First-principles data

## MgSnSb2 (space group I-42d)
MACE-MPA-0 (machine-learned potential) results
E_f: -0.13 eV per atom

## InAl4As3Sb2 (space group C2)
MVS results
effective mass of electrons: 0.34 mₑ

## Ba3Ga2Ge2 (space group Immm), Sn on the Ga site, 1 in 10
r2SCAN results
D(E) averaged from about 0.4 eV below to about 0.4 eV above E_F: 0.372 states/eV per atom

## MgCu2SiS4 (space group Pmn21), Ta substituting for Mg, 1 in 4
r2SCAN results
substitutional energy: 4.20 eV

## β-B3Si
HSE06@PBE results
calculated widest band gap in the vicinity of the Fermi level: 2.187 eV
calculated energy separation between the highest filled and lowest empty states: 2.187 eV
experimental value: band gap 2.0 eV (diffuse reflectance)

## In2BiO5 (space group C2/c), N on the O site (next to 2 Bi and 2 In), 1 in 20
r2SCAN results
remark: doubtful: the average over energy may be far from the value at the Fermi level itself, and can even change the other way
D(E) averaged from about 0.4 eV below to about 0.4 eV above E_F: 0.153 states/eV per atom

## K2HgTe2(001) surface (space group C2/m), 8.4 Å film
HSE06 results
remark: doubtful: it includes the strain energy of another functional's geometry
specific surface energy: 0.05 J/m2

## Sc4Pt2CuZn (space group C2/m)
optPBE-vdW results
D(E) averaged from about 0.4 eV below to about 0.4 eV above E_F: 0.673 states/eV per atom

## LaBi2Sb2(001) surface (space group Cmcm), 9.5 Å film
PBEsol results
WF: 3.93 eV

## Ca4Sb2N(100) surface (space group I4/mmm), 4.7 Å film
PBEsol results
remark: doubtful
D(E) averaged from about 0.2 eV below to about 0.2 eV above E_F: 0.958 states/eV per atom

## Mg4SnSiO8 (space group P3m1)
r2SCAN results
lattice parameter a: 6.024 Å
c: 5.016 Å

## HfZrSn2S8 (space group C2/m)
PBEsol results
mean atomic volume: 22.9 A^3/atom